DFT results

compound; symmetry; system; method; result; expt.
GeSi3C3Sn; Cm; (100) biaxial strain, ε = +0.5%; r2SCAN; "lattice constant a 11.06 Å; unit-cell parameter b 3.381 Å; c 6.050 Å; crystal density 4.638 g/cm^3; average nearest-neighbor distance 1.986 Å; minimum first-shell distance around Ge 2.277 Å"; -
Co7GeSi; P3m1; -; PBE; "lattice constant a 3.972 Å; c 7.343 Å; crystal density 8.493 g/cm^3; average nearest-neighbor distance 2.370 Å"; -
GeTeO4; Cmmm; at 10 GPa; PBEsol; "lattice constant a 6.658 Å; unit-cell parameter b 6.666 Å; c 3.056 Å; crystal density 6.469 g/cm^3; average nearest-neighbor distance 1.932 Å; minimum first-shell distance around Ge 1.864 Å"; -
2H-tungsten diselenide; -; (0001) biaxial strain, ε = +2.4%; PBE+D3(BJ); "lattice constant a 3.356 Å; c 12.66 Å; crystal density 9.193 g/cm^3; average nearest-neighbor distance 2.549 Å; minimum first-shell distance around Se 2.549 Å; maximum distance from Se to its first-shell neighbors 2.549 Å"; "unstrained WSe2 (2H, P63/mmc): a = 3.282, c = 12.937 Å; unstrained WSe2 (P63/mmc): density 9.2 g/cm³"
chalcopyrite copper gallium diselenide; -; pressurized to 3 GPa; PBE; "lattice constant a 5.588 Å; c 11.09 Å; crystal density 5.585 g/cm^3; average nearest-neighbor distance 2.403 Å; minimum first-shell distance around Ga 2.436 Å; maximum distance from Ga to its first-shell neighbors 2.436 Å"; CuGaSe2 (chalcopyrite, I-42d) at ambient pressure: a = 5.61 Å (300 K), density 5.56 g/cm³
W4TaZrN6; P3m1; (0001) biaxial strain, ε = +1.5%; PBEsol; "lattice constant a 2.966 Å; c 16.55 Å; crystal density 14.37 g/cm^3; average nearest-neighbor distance 2.166 Å; minimum first-shell distance around Ta 2.208 Å; maximum distance from Ta to its first-shell neighbors 2.208 Å"; -
ordered Sn0.25Si0.25Ge0.5O2; P-1; -; PBE; "lattice constant a 4.525 Å; unit-cell parameter b 5.361 Å; c 5.363 Å; crystal density 5.834 g/cm^3; average nearest-neighbor distance 1.861 Å"; -
Ti4C3N; Pm-3m; -; PBEsol; "lattice constant a 4.269 Å; crystal density 5.154 g/cm^3; average nearest-neighbor distance 2.135 Å"; -
PbScY; I4/mmm; (001) biaxial strain, ε = -1.5%; PBE; "lattice constant a 4.426 Å; c 16.47 Å; crystal density 7.022 g/cm^3; average nearest-neighbor distance 3.137 Å; minimum first-shell distance around Y 3.200 Å; maximum distance from Y to its first-shell neighbors 3.613 Å"; -
orthorhombic LaInO3; Pnma; -1% biaxial strain in the (001) plane; PBE; "lattice constant a 5.951 Å; unit-cell parameter b 8.263 Å; c 5.826 Å; crystal density 6.995 g/cm^3; average nearest-neighbor distance 2.229 Å; minimum first-shell distance around In 2.188 Å"; LaInO3 (orthorhombic perovskite, Pnma): a = 5.941, b = 8.219, c = 5.725 Å (single crystal, Pnma setting, on the paper's own axes)
MnPr2Ge2O8; Imm2; -; PBE+U; "lattice constant a 8.353 Å; unit-cell parameter b 15.89 Å; c 5.293 Å"; -
wurtzite zinc selenide; -; -; r2SCAN; "lattice constant a 3.999 Å; c 6.571 Å; crystal density 5.267 g/cm^3; average nearest-neighbor distance 2.453 Å"; a = 3.98, c = 6.53 Å (wurtzite), density 5.266 g/cm³ (wurtzite)
Ti2S3Se; P3m1; -2.4% biaxial strain in the (0001) plane; PBE+D3(BJ); "lattice constant a 3.304 Å; c 11.73 Å; crystal density 4.055 g/cm^3; average nearest-neighbor distance 2.413 Å; minimum first-shell distance around S 2.375 Å; maximum distance from S to its first-shell neighbors 2.402 Å"; -
Na2AlBC2; P-6m2; at 6 GPa; PBEsol; "lattice constant a 3.124 Å; c 8.265 Å; crystal density 2.563 g/cm^3; average nearest-neighbor distance 2.088 Å; minimum first-shell distance around C 1.803 Å; maximum distance from C to its first-shell neighbors 1.803 Å"; -
ordered GeS0.25Se0.75; Pm; pressurized to 2 GPa; rev-vdW-DF2; "lattice constant a 4.237 Å; unit-cell parameter b 3.821 Å; c 10.65 Å; crystal density 5.388 g/cm^3; average nearest-neighbor distance 2.533 Å; minimum first-shell distance around Ge 2.427 Å"; -
ordered GeS0.5Se0.5; R-3m; -; PBEsol; "lattice constant a 3.856 Å; c 18.86 Å; crystal density 5.258 g/cm^3; average nearest-neighbor distance 2.705 Å; minimum first-shell distance around Se 2.766 Å; maximum distance from Se to its first-shell neighbors 2.766 Å"; -